Calculated properties

Crystal; Space group; System; experiment; Theory; Remark; Result
LiGa₃; Pm-3m; lattice parameters set to LuGa₃ values; -; GGA-PBEsol; -; "isotropic Poisson ratio (VRH) 0.312; speed of sound (shear waves, polycrystal) 1.708 km/s; elastic Debye temperature θD 217.9 K"
tungsten trisulfide (WS₃); P6/mmm; -; -; LDA; -; density of electronic states g(E) within roughly 0.4 eV on either side of the Fermi level 0.578 states/eV per atom
vacancy-ordered double perovskite cesium hafnium iodide; -; -; -; HSE06@PBE; -; calculated minimum direct band gap 3.181 eV
TaNbSiGe; Pmm2; -; -; PET-OMAD-S (machine-learned potential); -; incompressibility 167 GPa
wurtzite lithium chloride; -; -; LiCl (Fm-3m): highest zone-centre phonon 201 cm⁻¹ (film, far-infrared transmission); GGA-PBEsol; without LO-TO splitting; top zone-centre optical mode 373 cm⁻¹
CaZn₂P₂; P-3m1; uniaxial [0001] strain of -3%, laterally clamped; -; r²SCAN; -; calculated band gap 0.95 eV
wurtzite InN; P63mc; at 4.5 GPa; InN (F-43m): highest zone-centre phonon 457 cm⁻¹ (film, Raman scattering); r²SCAN; without LO-TO splitting; top zone-centre optical mode 595 cm⁻¹
Li₃SbAs₂Cl₂; Fmm2; at a pressure of 3 GPa; -; GGA-PBEsol; -; volume 18.4 A^3/atom
chromium niobate (CrNbO₄); Pmn2₁; -; -; HSEsol; -; magnetization M 0.50 Bohr magnetons per atom
cubic Laves phase ZrZn₂; -; at a pressure of 7.5 GPa; -; GGA-PBEsol; -; lowest zone-centre optic mode frequency (negative when imaginary) 112.9 cm⁻¹
Fe₂GaO₄; Imma; (001) biaxial strain, ε = -1.2%; -; GGA-PBE; -; "lattice parameter a 5.763 Å; unit-cell edge length b 5.958 Å; lattice parameter c 8.645 Å; volumetric mass density 5.492 g/cm^3; mean NN distance 1.959 Å; d_min(O–first shell) 1.900 Å"
Fe₂OSe; P4/mmm; -; -; r2SCAN+rVV10; not the ground state; "density of electronic states g(E) within roughly 0.2 eV on either side of the Fermi level 0.562 states/eV per atom; average band velocity magnitude at EF 2.572 10⁵ m/s; spin polarisation near the Fermi level -40.97 %; max. atomic spin moment ms 3.485 Bohr magnetons"
2H-WTe2; P63/mmc; -; -; rev-vdW-DF2; -; volume 25.5 A^3/atom
Pb₂TiHfO₆; P4/mmm; at a pressure of 4 GPa; -; GGA-PBEsol; doubtful; electron effective mass m* 0.73 m₀
A7 antimony; -; (10-10) biaxial strain, ε = -3%; -; GGA-PBE; doubtful; density of electronic states g(E) within roughly 0.2 eV on either side of the Fermi level 0.087 states/eV per atom
γ-Si3N4; Fd-3m; -; -; GGA-PBE; doubtful: it includes the strain energy of another functional's geometry; E − E(P31c) 144.6 meV/atom
LaCo₃Pb₂; P6/mmm; at a pressure of 3 GPa; -; GGA-PBEsol; -; calculated band gap 0.00 eV
cubic lead hafnate; -; -; -; r2SCAN+SOC; -; hole effective mass (harmonic mean over directions) 0.458 m₀
NaScO₂; I4₁/amd; -; -; GGA-PBEsol; -; hole effective mass (harmonic mean over directions) 1.375 m₀
NbMoSe₂Te₂; P-6m2; -; -; rev-vdW-DF2; -; formation energy per atom -0.57 eV atom⁻¹
Cd₂SeTe; P3m1; (0001) biaxial strain, ε = +3%; -; GGA-PBE; without LO-TO splitting; top zone-centre optical mode 161 cm⁻¹
titanium monosilicide (TiSi); Cmmm; -0.8% [001] uniaxial strain; -; LDA; -; volume 13.8 A^3/atom
W₄S₃Se₅; P3m1; P3m1-ordered, unlike-pair fraction 10%; -; GGA-PBE; -; calculated band gap 0.79 eV
Ge2SbAlTe5; P3m1; -2% biaxial strain in the (0001) plane; -; r2SCAN0; doubtful: the step to a band edge, which was taken from another method's bands, may not hold here; calculated minimum direct band gap 1.263 eV